First-principles data

Within rev-vdW-DF2, VHf2NbC4 (Pmmm) is found to have a D(E) averaged from about 0.2 eV below to about 0.2 eV above E_F of 0.394 states/eV per atom.
HfWNb2C4 (Pmmm) was studied in AM05, where its D(E) averaged from about 0.2 eV below to about 0.2 eV above E_F equals 0.335 states/eV per atom.
tetragonal Ni₅ZnSe (P4/mmm, #123) was studied in HSEsol, where its D(E) averaged from about 0.2 eV below to about 0.2 eV above E_F equals 0.153 states/eV per atom.
Within LDA, B19 WIr (+0.8% biaxial strain in the (001) plane) is found to have a D(E) averaged from about 0.2 eV below to about 0.2 eV above E_F of 0.600 states/eV per atom, an average Fermi velocity of 6.011 10⁵ m/s, a strain energy of 4.168 meV/atom and an average of the two in-plane principal stresses (tension taken as positive) of 5.961 GPa.
Within HSE06, orthorhombic Hf₂TaNbC₄ (Cmmm, #65) is found to have a D(E) averaged from about 0.2 eV below to about 0.2 eV above E_F of 0.251 states/eV per atom.
orthorhombic NbMo₃ (Immm, #71) (at 8 GPa) was studied in PBEsol, where its D(E) averaged from about 0.2 eV below to about 0.2 eV above E_F equals 0.498 states/eV per atom and its average Fermi velocity equals 7.634 10⁵ m/s.
tetragonal YRhSi (P4/nmm, #129) was studied in HSE06, where its D(E) averaged from about 0.2 eV below to about 0.2 eV above E_F equals 0.408 states/eV per atom, its arithmetic mean of the Voigt and Reuss shear moduli equals 71.05 GPa, its Young's modulus (Voigt–Reuss–Hill average) equals 174.2 GPa, its single-crystal elastic constant C11 equals 227.0 GPa, its single-crystal elastic constant C12 equals 87.41 GPa and its single-crystal elastic constant C13 equals 68.85 GPa.
Within r2SCAN, tetragonal YScCuAg (P4mm, #99) (on the lattice of YScAuAg) is found to have a D(E) averaged from about 0.2 eV below to about 0.2 eV above E_F of 0.654 states/eV per atom, an average Fermi velocity of 4.498 10⁵ m/s, a direction-averaged ω_p of 4.240 eV, a Drude ħω_p (ab-plane component) of 4.571 eV, a c-axis Drude plasma frequency of 3.486 eV and a bulk resistivity × MFP, directional mean of 13.46 10⁻¹⁶ Ω m².
Within r2SCAN+rVV10, Ir2PtNi (I-4m2) is found to have a D(E) averaged from about 0.2 eV below to about 0.2 eV above E_F of 1.105 states/eV per atom and an average Fermi velocity of 3.563 10⁵ m/s.
monoclinic In₂C₃ (C2/m, #12) was studied in HSE06, where its D(E) averaged from about 0.2 eV below to about 0.2 eV above E_F equals 0.066 states/eV per atom.
Within HSE06, tetragonal PtPd₂In₃ (P4/mmm, #123) is found to have a D(E) averaged from about 0.2 eV below to about 0.2 eV above E_F of 0.315 states/eV per atom.
Within PBEsol, monoclinic TiTa₄Mo (C2/m, #12) is found to have a D(E) averaged from about 0.2 eV below to about 0.2 eV above E_F of 1.312 states/eV per atom, an arithmetic mean of the Voigt and Reuss shear moduli of 64.26 GPa, a Young's modulus (Voigt–Reuss–Hill average) of 174.0 GPa, a Poisson's ratio (Voigt–Reuss–Hill average) of 0.354, a longitudinal sound speed in the polycrystalline material of 4.484 km/s and an aggregate shear-wave velocity V_S of 2.133 km/s.
hexagonal Fe₃Pt₃Sb₂As (P6̄, #174) (on the lattice of Fe3Ni3Sb2As) was studied in r2SCAN+rVV10, where its D(E) averaged from about 0.2 eV below to about 0.2 eV above E_F equals 0.464 states/eV per atom, its degree of spin polarisation around E_F equals -21.15 % and its largest on-site spin moment equals 2.711 μB.
tetragonal YRhGe₃ (I4mm, #107) was studied in MS2, where its D(E) averaged from about 0.2 eV below to about 0.2 eV above E_F equals 0.291 states/eV per atom.
rhombohedral Ir₄Ni (R3̄m, #166) (-3% biaxial strain in the (0001) plane) was studied in PBEsol, where its D(E) averaged from about 0.2 eV below to about 0.2 eV above E_F equals 1.149 states/eV per atom, its strain energy equals 66.07 meV/atom and its average of the two in-plane principal stresses (tension taken as positive) equals -28.11 GPa.
Within HSE06, rhombohedral Co₅Al₂ (R3̄m, #166) is found to have a D(E) averaged from about 0.2 eV below to about 0.2 eV above E_F of 0.325 states/eV per atom, a degree of spin polarisation around E_F of -26.54 % and a largest on-site spin moment of 2.267 μB.
tetragonal TaTiSi (I4/mmm, #139) (on the lattice of ZrTiSi) was studied in HSE03, where its D(E) averaged from about 0.2 eV below to about 0.2 eV above E_F equals 0.541 states/eV per atom.
Within v2-sregTM, orthorhombic WTiSiGe (Pmm2, #25) is found to have a D(E) averaged from about 0.2 eV below to about 0.2 eV above E_F of 0.389 states/eV per atom.
Within LDA, rhombohedral Y₂TeS (R3m, #160) is found to have a D(E) averaged from about 0.2 eV below to about 0.2 eV above E_F of 0.178 states/eV per atom and an average Fermi velocity of 3.309 10⁵ m/s.
Within optB88-vdW, rhombohedral GaSb₃Se₄Te₂ (R3m, #160) is found to have a D(E) averaged from about 0.2 eV below to about 0.2 eV above E_F of 0.096 states/eV per atom.
BaAg2Ge2 (I4/mmm) was studied in HSE06, where its D(E) averaged from about 0.2 eV below to about 0.2 eV above E_F equals 0.316 states/eV per atom.
In experiments on Nb (Im-3m), the plasma energy is 7.21 eV (from infrared Drude fit, optical) and the product of resistivity and mean free path is 3.72 10⁻¹⁶ Ω m² (the material constant of Mayadas et al.). Within r2SCAN, Nb (Im-3m) is found to have a D(E) averaged from about 0.2 eV below to about 0.2 eV above E_F of 1.471 states/eV per atom, an average Fermi velocity of 5.784 10⁵ m/s, a direction-averaged ω_p of 9.283 eV and a bulk resistivity × MFP, directional mean of 3.954 10⁻¹⁶ Ω m².
orthorhombic VFeIrPt (Pmmm, #47) was studied in r2SCAN (remark: doubtful), where its D(E) averaged from about 0.2 eV below to about 0.2 eV above E_F equals 0.498 states/eV per atom, its average Fermi velocity equals 3.937 10⁵ m/s, its degree of spin polarisation around E_F equals -73.13 %, its arithmetic mean of the Voigt and Reuss shear moduli equals 137.4 GPa, its Young's modulus (Voigt–Reuss–Hill average) equals 345.7 GPa and its largest on-site spin moment equals 3.110 μB.
Within PBEsol, tetragonal ScTa₂Al₄ (I4/mmm, #139) is found to have a D(E) averaged from about 0.2 eV below to about 0.2 eV above E_F of 0.413 states/eV per atom, an arithmetic mean of the Voigt and Reuss shear moduli of 86.09 GPa, a Young's modulus (Voigt–Reuss–Hill average) of 211.5 GPa, a single-crystal elastic constant C11 of 211.2 GPa, a single-crystal elastic constant C12 of 104.5 GPa and a single-crystal elastic constant C13 of 69.84 GPa.